At the HISS level, Zr6CN2 [P-31m] shows a volume of 17 Å³/atom.
At the r2SCAN meta-GGA level, ordered In₀.₅Ga₀.₅VO₄ [P2, No. 3] (superlattice, 1/1 stacking) shows an energy of formation of -2.3 eV/atom.
According to DFT (PBEsol), Cs₆TeSe₅ [P31m, No. 157] has a volume of 43 Å³/atom.
At the r2SCAN+rVV10 level, Ni₅Cu₅Ti₂ [Pmma, No. 51] (superlattice, 2/2 stacking) shows an energy of formation of -0.2 eV/atom.
At the HSE06+D3(BJ) level, NbSeSH [R3m, No. 160] (superlattice, 2/2 stacking) shows an elastic constant C44 of 24.83 GPa and a Poisson's ratio (Hill average) of 0.216.
According to MS1, Ga₂NdSb [P4/mmm, No. 123] (remark: doubtful: the cells may be in different spin or electronic states, so their differences needn't come from the stated change) has a net moment of 0.8 μB/atom.
According to HSE06+D3, a two-dimensional (2D) nanosheet of Ga₂Mg₂S₅ (two monolayers stacked with a 180° twist, sulfur above sulfur) has a lattice constant a of 3.684 Å, a mean distance to the nearest neighbour of 2.337 Å, a height between the outermost atoms of 27.92 Å and a spacing of the two layers' centres of 15.90 Å.
According to DFT (PBEsol), CeCs₂I₅Br [Cm, No. 8] has an energy of formation of -1.6 eV/atom.
Experiment gives MgB2 (P6/mmm) a volume of 9.68 Å³/atom (diffraction). At the TM level, AlB2-type MgB₂ shows a volume of 9 Å³/atom.
At the DFT (PBEsol) level, Ba2ZnHgO4 [P21/m] (2 + 2 superlattice) shows a mean electron mass of 0.58 m_e.
At the MS-B86bl level, RuHfGe [P6̄m2, No. 187] shows a density of states within about 0.4 eV of the Fermi level of 0.635 states/eV per atom.
According to r2SCAN meta-GGA, GaAlTe₃ [Pmm2, No. 25] (superlattice, 2/2 stacking) has a hole mass (harmonic mean over directions) of 0.402 m_e and a median energy of the optical transitions of 4.832 eV.